r2SCAN meta-GGA gives V3Mn6AlSi2 [Immm] a net magnetic moment μ of 1.1 μ_B/atom.
r2SCAN meta-GGA predicts that V7Tc7Ni3Al4B14 [Amm2] has a G of 172 GPa and a Young's modulus of 423 GPa.
HSE06 hybrid DFT predicts that orthorhombic VHBr [Pmmn] has a computed band gap of 2.0 eV.
r2SCAN+rVV10 predicts that LaCo2As3 [C2/c] has a volume per atom of 17 Å³/atom.
r2SCAN+U gives Cu2BeO4 [Fd-3m] a heat of formation of -1.2 eV atom⁻¹.
r2SCAN meta-GGA predicts that filled skutterudite CaFe4As12 has a volume per atom of 17 Å³/atom.
r2SCAN meta-GGA predicts that the (101) surface of tetragonal K2SnTe5 [I4/mcm] (remark: may be polar) has a specific surface energy of 0.3 J/m2.
the RPA on the bulk modulus (on r2SCAN's orbitals) predicts that Bi2SiO5 [Cmc21] has a B0 (RPA) of 80 GPa. When Bi2SiO5 (monoclinic ferroelectric, Cc) is measured, the bulk modulus is 69 GPa (300 K, high-pressure synchrotron powder XRD).
revTPSS gives ScNiCuGa [F-43m] a volume per atom of 14 Å³/atom.
r2SCAN meta-GGA predicts that Zn3AsON3 [Cm] has a theoretical density of 5.89 g/cm3, an energy above the convex hull of competing phases of 23 meV/atom and a cohesive energy of 3.52 eV atom⁻¹.
r2SCAN meta-GGA gives LaAg3Sc2O6 [P63/mcm] a heat of formation of -2.4 eV atom⁻¹.
r2SCAN meta-GGA predicts that hexagonal Ag2Zn2SiO5 [P63] has a volume per atom of 13 Å³/atom.